Task: estimate the RPBE result for Ba2FeNbO6 in P4/mmm, tetragonal (P4/mmm site ordering, fraction of unlike pairs = 33%) (remark: not the ground state).
Answer: mean atomic volume 14.2 Å³ per atom

Q: What does DFT (PBEsol) give for W6Mo in Fmmm, orthorhombic (+0.75% [010] uniaxial strain)?
A: The mean atomic volume is 15.7 Å³ per atom.

Q: What does DFT (r2SCAN) give for SnGeS4 in Cmmm, orthorhombic?
A: The mean atomic volume is 21.7 Å³ per atom.

Q: What does PW91 give for Re2MoO9 in Cmmm?
A: The mean atomic volume is 14.9 Å³ per atom.

Q: What does DFT (PBEsol) give for PtSn4 in Ccce, orthorhombic?
A: The mean atomic volume is 23.4 Å³ per atom.
Measurements on it find a volume of 23.39 Å³/atom (diffraction).

Task: estimate the DFT (PBEsol) result for Hf3ZrO8 in Amm2.
Answer: mean atomic volume 11.0 Å³ per atom

Q: What does r2SCAN+rVV10 give for SnZnO2 in P4mm, tetragonal?
A: The mean atomic volume is 16.7 Å³ per atom.

Q: What does MACE-MPA-0 (machine-learned potential) give for MgSc4P4O in P-43m, cubic?
A: The mean atomic volume is 19.1 Å³ per atom.

Task: estimate the DFT-LDA result for MgO (ε_biax = +0.8% in the (001) plane).
Answer: mean atomic volume 9.2 Å³ per atom
As measured, unstrained MgO (Fm-3m) has a volume of 9.34 Å³/atom (diffraction).

Q: What does DFT (PBE) give for Ta3NbC4 in Cmmm?
A: The mean atomic volume is 11.2 Å³ per atom.

Q: What does rev-vdW-DF2 give for SnPbO2 in Cm, monoclinic?
A: The mean atomic volume is 18.6 Å³ per atom.

Q: What does DFT (PBE) give for Pt4GeSi3 in R3m, rhombohedral?
A: The mean atomic volume is 15.6 Å³ per atom.